Simulation summary

When Co3Pd2Ge3 (P3m1, No. 156) is calculated with HSE03, the magnetization M is 0.6 μB per atom.

When NpGa3 (Pm-3m) is calculated with LDA, the largest on-site spin moment is 3.362 μB. Experiment gives NpGa3 (Pm-3m) an ordered moment of 1.5 μB (for Np, Mössbauer spectroscopy).

We ran HSEsol on RuNi2Al3 (P-3m1, No. 164) (+1.5% biaxial strain in the (11-20) plane, other dimensions held) and found that its density of states within about 0.2 eV of the Fermi energy is 0.350 states/eV per atom, its strain energy is 7.526 meV/atom and its half-trace of the in-plane stress tensor (compression negative) is 6.360 GPa.

When V3Fe (Pm-3n, No. 223) is calculated with AM05, the calculated bandgap is 0.0 eV.

When Ga3Cd2 (R-3m, No. 166) is calculated with HSE06, the cell volume per atom is 21 Å^3/atom.

We ran HSE12s on Ru3OsTe4Se4 (C2/m, No. 12) (-0.75% uniaxial strain along [100]) and found that its calculated lowest direct band-gap energy E_dir is 0.908 eV.

We ran HSE06 on LaAlF6 (Fm-3m) (+2% uniaxial strain along [110], other dimensions held) (remark: doubtful) and found that its hole effective mass (harmonic mean over directions) is 5.783 m_e.

When Hf5Ru3 (P4/mmm, No. 123) is calculated with PBEsol, the E_f is -0.5 eV atom⁻¹.